Simulation summary

Compound	Symmetry	Case	measured	Functional	Remark	Result
Ba2 O1 Sn1 Sr1	P4/mmm	-	-	HISS	-	volume 30.7 Å³/atom
CsBrCl₂ (cesium dichlorobromide)	R-3m	-	-	r2SCAN meta-GGA	-	lowest optical phonon at the zone centre (negative if imaginary) 59.82 cm⁻¹
Ba1 Li2 O4 Sn1	I-42m	-	-	rigid-ion Morse (force field)	-	bulk modulus 69 GPa
orthorhombic tridymite (SiO2)	C2221	-0.8% uniaxial strain along [100]	unstrained SiO2 (C2221): volume 15.08 Å³/atom (diffraction)	r2SCAN meta-GGA	-	volume 14.7 Å³/atom
wolframite InTaO4	P2/c	-	-	r2SCAN+D3(BJ)-ATM	-	formation energy -2.65 eV/atom
Hf1 Mo2 N4 Nb1	P2/m	lattice fixed to that of HfZrMo₂N₄	-	HSE06 hybrid DFT	-	calculated band gap 0.00 eV
Ba2MgAs2	Cmc21	-	-	r2SCAN meta-GGA	-	hole mass (harmonic mean over directions) 0.460 m_e
Co1 Ni2 Pt6 Zn3	C2/m	-	-	DFT (PBEsol)	-	formation energy -0.31 eV/atom
Pb2 Se3 Sn2 Te1	Cm	-	-	vdW-DF2	-	formation energy -0.52 eV/atom
Pb3 S1 Se2 Sn1 Te1	Pmm2	uniaxial strain ε = +2% along [100]	-	r2SCAN meta-GGA	doubtful: the cell may not be fully relaxed	shortest distance from Se to its first shell of neighbours 3.073 Å; longest distance from Se to its first shell of neighbours 3.207 Å
Ag1 Cu1 Ti1	I4mm	-	-	HSE06 hybrid DFT	-	calculated band gap 0.00 eV
Si1 Ti1 Y1	P4/nmm	-	-	OFR2	-	formation energy -0.70 eV/atom
Nb2 Ti6 V1 Zn3	Cmmm	(001) biaxial strain, ε_∥ = +2.4%, ε_⊥ = 0	-	HSE06 hybrid DFT	-	density of states within about 0.4 eV of the Fermi level 0.996 states/eV per atom; energy relative to the unstrained cell 15.80 meV/atom; mean in-plane stress, positive in tension 6.137 GPa
S2 Se1 Te1 Zn4	Pmm2	-	-	BEEF-vdW	doubtful: it relaxed to a cell whose proportions differ from the given one's by over 8%	volume 25.4 Å³/atom
Hg1 In4 S1 Sb4	R3m	-	-	HISS	-	volume 32.8 Å³/atom
Au1 Cu2 Y3	P4/mmm	-	-	PET-MAD-S 1.6 (machine-learned potential)	-	bulk modulus 74 GPa